{"compound": "WMoSi2C4", "space_group": "P3m1", "system": "-1% uniaxial strain along [0001]", "method": "OFR2", "electronic density of states near the Fermi level (within about 0.2 eV) [states/eV per atom]": 0.389, "elastic strain energy [meV per atom]": 1.548, "uniaxial stress σ (positive in tension) [GPa]": -4.077}
{"compound": "spinel MgV2O4", "space_group": "Fd-3m", "system": "+1.6% uniaxial deformation along [001]", "method": "MS-B86bl", "remark": "not the ground state", "total magnetic moment per atom [μB/atom]": 0.57}
{"compound": "RhPt2Cu", "space_group": "Pmmm", "system": "on the lattice of CoPt2Cu", "method": "r2SCAN", "remark": "without LO-TO splitting", "highest Γ-point phonon frequency [cm^-1]": 246}
{"compound": "LaInSe3", "space_group": "P2_1/m", "method": "HSE06", "remark": "doubtful: it includes the strain energy of another functional's geometry", "enthalpy of formation [eV atom⁻¹]": -1.40}
{"compound": "Hf2ZrInC", "space_group": "P4/mmm", "system": "in the Hf2TiInC lattice", "method": "HSE06", "calculated band gap [eV]": 0.00}
{"compound": "α-SnS", "space_group": "Pnma", "system": "under biaxial strain of -2% in the (100) plane", "method": "PBEsol", "remark": "doubtful: it relaxed to a cell whose proportions differ from the given one's by over 8%", "V/N [Å³ per atom]": 22.9, "experiment": "unstrained SnS (Pnma): volume 24.19 Å³/atom (diffraction)"}
{"compound": "CaGaAsO", "space_group": "P6_3mc", "method": "PBEsol", "εs": 14.5}
{"compound": "CoSi2", "space_group": "I4/mcm", "method": "r2SCAN", "electronic density of states near the Fermi level (within about 0.2 eV) [states/eV per atom]": 0.320}
{"compound": "CdSbAs", "space_group": "P3m1", "method": "HSE06", "calculated band gap [eV]": 0.00}
{"compound": "NaAgF2", "space_group": "R-3m", "method": "PET-MAD-S 1.6+D3(BJ) (machine-learned potential)", "remark": "without LO-TO splitting", "highest Γ-point phonon frequency [cm^-1]": 477}
{"compound": "LiMgPtBi", "space_group": "F-43m", "method": "TM", "enthalpy of formation [eV atom⁻¹]": -0.44}
{"compound": "SrLuO4", "space_group": "Cm", "method": "TM", "remark": "doubtful: a missing or small moment may come from starting with too little spin, or none", "electronic density of states near the Fermi level (within about 0.2 eV) [states/eV per atom]": 1.022}